formula  symmetry  case  method  remark  V/N [A^3/atom]  expt.
Cu2HgPbS4  I-42m  at 3 GPa  r2SCAN+SOC  -  21  -
AlGa2InSb4  P-42m, tetragonal  -1% biaxial strain in the (001) plane  r2SCAN+rVV10  -  30  -
CaN4RuSr3  P1, triclinic  -  SevenNet-0 (machine-learned potential)  doubtful: it relaxed to a cell whose proportions differ from the given one's by over 8%  18  -
CdPdY2  P4/mmm, tetragonal  -  GGA-PBEsol  -  23  -
CrCuGa2Rh4  P4/mmm, tetragonal  at 2.5 GPa  GGA-PBEsol  -  13  -
Cl4KRb2Tl  P2/m, monoclinic  -  HSE  -  35  -
rhombohedral KNbO3  R3m  -  MS0  -  13  KNbO3 (P4mm): volume 12.98 Å³/atom (diffraction)
antiperovskite Ba3OSn  Pm-3m, cubic  -  revTPSS  -  32  volume 32.34 Å³/atom (diffraction)
CoRhFeGa  Pmmm  -  r²SCAN  -  13  -
Ce2N2Te  P-3m1, trigonal  -  r²SCAN  -  20  -
As3CuPb2  Cc, monoclinic  -  GGA-PBEsol  -  27  -
InRb2Sr  P4/mmm, tetragonal  -  rev-vdW-DF2  -  54  -
ordered Sn0.4Si0.1Ge0.5  R3m, rhombohedral  -  r²SCAN  -  27  -
AuBa2P2Pd  P-6m2, hexagonal  at 2 GPa  MS-PBEl  -  24  -
indium(II) telluride-II  -  -1.2% biaxial strain in the (111) plane  MACE-MPA-0 (machine-learned potential)  -  31  unstrained InTe (Fm-3m): volume 29.22 Å³/atom (diffraction)
Al6Pb5  R-3c  -  r2SCAN+rVV10  -  27  -
D1a MoNi4  -  -  r²SCAN  -  11  volume 11.66 Å³/atom (diffraction)
Ge5C  P3m1  -  r²SCAN  -  19  -
TaSe2 (tantalum(IV) selenide)  R-3m, rhombohedral  -2.25% uniaxial strain along [11-20]  r2SCAN+D3(BJ)  -  22  unstrained TaSe2 (P63/mmc): volume 21.75 Å³/atom (diffraction)
Cd3HgTe6Zn2  P3m1, trigonal  -  GGA-PBEsol  -  32  -
chalcopyrite AgGaSe2  I-42d  -  GGA-PBEsol  -  24  volume 24.42 Å³/atom (diffraction)
Mg3Zn2O5  C2/m  -0.75% biaxial strain in the (010) plane  MACE-MPA-0 (machine-learned potential)  -  10  -
O2PdRb2  Cmc2_1, orthorhombic  -  GGA-PBEsol  -  18  -
InNTiY2  P4/mmm, tetragonal  -  GGA-PBEsol  -  19  -
Ba2Al7Sn  P-4m2  -  optB88-vdW  -  25  -
CaSe4TeZn4  Imm2, orthorhombic  -  PET-OMat-S (machine-learned potential)  -  27  -
AlBiInP  Pmm2, orthorhombic  -  GGA-PBEsol  -  28  -
AlGaSe3TeZn  P1, triclinic  -  DFT-LDA  -  25  -
hexagonal GeMn3  P6_3/mmc, hexagonal  +2.4% biaxial strain in the (0001) plane  GGA-PBEsol  -  12  -
S3SnSr  C2/m, monoclinic  -  AM05  -  24  -
Sc4CS2  Cmmm  -  SevenNet-l3i5 (machine-learned potential)  -  19  -
Cd2Mg2SSe3  P3m1, trigonal  -  HSE12  -  27  -